First-principles data

| Compound | Symmetry | System | lab value | Theory | Remark | Result |
|---|---|---|---|---|---|---|
| ZrSn2PtSe8 | C2 | - | - | r2SCAN | - | m_e* 0.71 m_0 |
| Y₃C₂ | - | (112̄0)-oriented film, about 7 Å thick, with scandium in place of the outermost yttrium | - | PBEsol | - | mean NN distance 2.178 angstrom; distance between the outermost atomic planes 5.158 angstrom; substituent–host nearest-neighbor distance in the film 2.088 angstrom |
| La₂NiCuGe₂ | P6̄m2 | (112̄0) slab, film thickness 6.2 Å | - | HISS+SOC | - | computed bandgap energy 0.00 eV |
| Ta₉MoNb₂C₆ | P3m1 | middle pair | - | r2SCAN+D3(BJ)-ATM | - | average DOS within approximately ±0.4 eV of the Fermi level 0.300 states/eV per atom |
| Ga₃Al₂BAs₆ | P1 | Pb on the Al site (Pb_Al) (site 1 of 2), on 1 of 4 sublattice sites | - | PBEsol+D3(BJ) | doubtful: it includes the strain energy of another functional's geometry | substitution energy E_sub 1.97 eV |
| TaIrSi | Pnma | Nb on the Ta site (Nb_Ta), on 1 of 8 sublattice sites | - | PBEsol | - | substitution energy E_sub -0.17 eV |
| BiNbO₄ | C2/c | - | BiNbO4 (P-1): volume 13.55 Å³/atom (diffraction) | r2SCAN | - | volume per atom 13.2 Å³ per atom |
| Ti₄InSbN₂ | P6̄m2 | (112̄0) slab, film thickness 6.3 Å | - | HSE06 | - | work function Φ 3.65 eV |
| KLaS2 | R-3m | (11-20) surface, 10.6 Å film | - | TASK | - | E_vac − E_VBM 4.35 eV |
| Fe5Co3Pt2 | P4/mmm | - | - | HSE06 | - | average DOS within approximately ±0.2 eV of the Fermi level 0.258 states/eV per atom; spin polarization around the Fermi energy -25.44 %; largest single-site spin moment (m_max) 3.453 μB |
| Nb₃AlC₂N₂ | P3m1 | - | - | rev-vdW-DF2 | - | average DOS within approximately ±0.4 eV of the Fermi level 0.503 states/eV per atom |
| Ag₇Cu₂In₃ | Pm | Sn on the In site (Sn_In) (12-fold site), on 1 of 9 sublattice sites | - | r2SCAN+SOC | doubtful: it includes the strain energy of another functional's geometry | substitution energy E_sub 0.30 eV |